Computed values

## cubic InRh7 (No. 225)
PET-OMat-S (machine-learned potential) results
aggregate compressional wave velocity VP: 5.603 km s⁻¹
transverse sound velocity vt of the polycrystalline aggregate: 3.089 km s⁻¹
elastic-constant Debye temperature TD: 418.4 K

## wolframite-type ferric niobate, +2% biaxial strain in the (001) plane, other dimensions held
r2SCAN meta-GGA results
magnetization M: 0.83 μ_B/atom

## tetragonal HgCdSe2 (No. 123)
HSE03 results
calculated band gap: 0.00 eV

## trigonal CoRhRu (No. 156)
PET-OMat-S (machine-learned potential) results
formation energy per atom: 0.06 eV per atom

## orthorhombic CuFr4Br3 (No. 65)
DFT (PBEsol) results
extinction coefficient κ (λ = 193 nm): 0.573

## rhombohedral Bi3SbSeTe5 (No. 160)
HSE06+D3 results
unit cell dimension a: 4.305 angstrom
lattice parameter c: 61.55 angstrom
mass per unit volume: 7.390 g/cm3
average nearest-neighbor distance: 3.022 angstrom
shortest Te–X distance (X in the first shell): 2.989 angstrom
longest center-to-vertex distance in the Te coordination polyhedron: 3.245 angstrom

## rhombohedral AlCu (No. 166)
PET-OMat-S (machine-learned potential) results
average volume per atom: 13.6 Å³/atom
experiment: AlCu (C2/m): volume 14.03 Å³/atom (diffraction)

## triclinic C10H12O8 (No. 2)
rVV10 results
remark: doubtful: the cell isn't fully relaxed
orientationally averaged effective hole mass (harmonic average): 5.229 m_e

## triclinic C7H11NO5 (No. 2), +2% uniaxial strain along [010]
SevenNet-l3i5+D3(BJ) (machine-learned potential) results
average volume per atom: 8.5 Å³/atom
experiment: unstrained C7H11NO5 (P-1): volume 9.05 Å³/atom (295 K, diffraction)

## orthorhombic B4PBiSb2 (No. 25)
r2SCAN meta-GGA results
remark: doubtful: the gap is so narrow that the bands may be crossed or inverted
calculated band gap: 0.05 eV

## triclinic C22H10Cl4N2 (No. 2), at 1.5 GPa
r2SCAN+rVV10 results
calculated band gap: 1.41 eV

## hexagonal Ag2Ba (No. 191)
r2SCAN meta-GGA results
density of states within about 0.2 eV of the Fermi energy: 0.382 states/eV per atom
⟨vF⟩: 6.360 10⁵ m/s
modulus of rigidity (Hill average): 15.73 GPa
polycrystalline Young's modulus (Hill): 41.27 GPa
stiffness matrix element C11: 68.95 GPa
stiffness matrix element C12: 38.69 GPa

## orthorhombic NiTa2TiSi4 (No. 25), at 1.5 GPa
DFT (PBEsol) results
average volume per atom: 14.1 Å³/atom

## tetragonal Na2CsPSe4 (No. 121)
PET-MAD-S 1.6+D3(BJ) (machine-learned potential) results
incompressibility: 23 GPa

## tetragonal Hg2Cu9Ge (No. 123)
WC results
average volume per atom: 13.1 Å³/atom

## NbO (P-6m2)
OFR2 results
density of states within about 0.2 eV of the Fermi energy: 0.509 states/eV per atom
⟨vF⟩: 6.249 10⁵ m/s

## rhombohedral BeK4AsP (No. 160)
DFT (PBEsol) results
CBM effective mass: 0.28 m_e

## BiNS2F6 (Cmmm), +2.25% shear strain between [100] and [010]
HSE06+D3 results
remark: doubtful
orientationally averaged effective hole mass (harmonic average): 1.490 m_e

## hexagonal Al2Ag3Ta (No. 194)
r2SCAN meta-GGA results
calculated band gap: 0.00 eV

## tetragonal Al3Pt4La2Si (No. 115)
DFT (PBEsol) results
density of states within about 0.2 eV of the Fermi energy: 0.585 states/eV per atom

## SnZr3S4Se4 (P3m1)
GFN1-xTB (tight binding) results
remark: doubtful: it relaxed to a cell whose proportions differ from the given one's by over 8%
incompressibility: 45 GPa

## orthorhombic RhHfP (No. 62)
optB86b-vdW results
remark: doubtful: it includes the strain energy of another functional's geometry
formation energy per atom: -1.25 eV per atom

## Mn4VFeSi2N2 (I422)
DFT (PBEsol) results
remark: doubtful
magnetization M: 0.25 μ_B/atom

## tetragonal zirconium titanate (No. 109), at 3 GPa
DFT (PBEsol) results
orientationally averaged effective hole mass (harmonic average): 2.041 m_e